Compound, Symmetry, Theory, Remark, Result, experimental value
cubic LuCu₄Ga, F4̄3m, PBEsol, -, PBEsol orientation-averaged coefficient of linear thermal expansion α at room temperature in the full quasiharmonic approximation 16.0 ppm/K; fraction of the positive thermal expansion canceled by negative-Grüneisen modes at room temperature (PBEsol) 0.0 %, -
2H-PbI2, P-3m1, DD-RSH-CAM with spin-orbit coupling, -, calculated DD-RSH-CAM Eg(min. direct) − Eg(fundamental) 0.00 eV, -
hexagonal Cs₂S₂, P6₃/mmc, G₀W₀@r2SCAN (with r2SCAN's spin-orbit coupling added), -, calculated G0W0+SOC direct band gap 3.89 eV; calculated difference between the direct and fundamental band gaps (G0W0+SOC) 0.00 eV, -
monoclinic BiBO₃, P2₁/c, "HSE06, of the electrons alone, at long wavelengths", -, optical anisotropy Δn 0.091; index of refraction (n) 1.986, -
tetragonal Zn₂Si₂O₃(BO₃)₂, P4̄, r2SCAN+rVV10, without LO-TO splitting, highest optical phonon frequency at Γ 1488 cm⁻¹, -
tetragonal NaLi(BF₄)₂, I4̄m2, r2SCAN, -, theoretical density 2.67 g/cc; cohesion energy 4.99 eV/atom, -
monoclinic Nd₂MgTi₄O₁₂, Pm, r2SCAN, without LO-TO splitting, highest optical phonon frequency at Γ 829 cm⁻¹, -
tetragonal AgSrTeF, P4/nmm, "r2SCAN+rVV10 with independent particles and HSE06's gap, where absorption reaches 1 per μm", -, photon energy at which the absorption coefficient reaches 1 μm⁻¹ 2.34 eV, -
tetragonal BaCu₅AgP₂, P4/mmm, r2SCAN+rVV10, -, theoretical density 6.98 g/cc; energy above the convex hull of competing phases 19 meV/atom; cohesion energy 4.05 eV/atom; electronic density of states at the Fermi level N(EF) 0.20 per eV per atom, -
orthorhombic Ba₂PtP₂, Cmc2₁, PBE, -, ΔHf -1.04 eV/atom, -
AgAsS2, R-3, r2SCAN+rVV10, -, net magnetization 0.00 μ_B/atom, -
tetragonal KNa₂PO₄, I4̄2m, r2SCAN+rVV10, -, theoretical density 2.75 g/cc; energy above the convex hull of competing phases -2 meV/atom; cohesion energy 4.68 eV/atom, -
tetragonal RePt, P4/mmm, r2SCAN, -, ΔHf 0.03 eV/atom, -
monoclinic BaAg₂CuTe₃, C2/m, "PBEsol, from the Fermi surface", -, average unscreened plasma frequency 3.35 eV, -
hexagonal KNO₃, P6₃/mmc, r2SCAN, -, average volume per atom 15.4 Å^3/atom, "KNO3 (R3m): volume = 15.53 Å³/atom (298 K, diffraction)"
tetragonal Cu₂Al, I4/mmm, r2SCAN, -, ΔHf -0.22 eV/atom, Cu2Al (phase not stated): formation enthalpy = -16.5 kcal/mol (298 K)